DFT results

crystal	space group	theory	remark	result	expt.
Mn2VSe3	R3m, No. 160	hybrid DFT (HSE06)	-	theoretical band gap Eg 1.91 eV	-
PaTaN3	Pnma, No. 62	DFT (r2SCAN)	-	mean atomic volume 11.8 Å³/atom	-
tetragonal strontium magnesium molybdate	-	r2SCAN+rVV10	-	theoretical band gap Eg 2.57 eV	band gap = 2.7 eV (powder, diffuse reflectance)
Cs2AgWCl6	Fm-3m, No. 225	r2SCAN+rVV10	-	calculated density 4.69 g cm⁻³; cohesive energy 3.63 eV atom⁻¹	-
TlAlTe2	I-4m2	DFT-PBE	-	magnetization M 0.00 μ_B/atom	-
Pr2Mn2O3Se2	I4/mmm	DFT (r2SCAN)	4f moments left out	maximum local magnetic moment 3.90 Bohr magnetons; magnetic polarization J 0.00 T; magnetic energy difference ΔE = E_other − EFM (lowest-energy other order) -185 meV per magnetic atom	-
Li2CdO2	Fdd2, No. 43	DFT (r2SCAN)	-	calculated density 4.89 g cm⁻³; E_compound − E_competing phases 56 meV atom⁻¹; cohesive energy 3.62 eV atom⁻¹	-
GeH3Br	Cmc21, No. 36	r2SCAN+D4	-	calculated density 2.93 g cm⁻³; E_compound − E_competing phases 47 meV atom⁻¹	-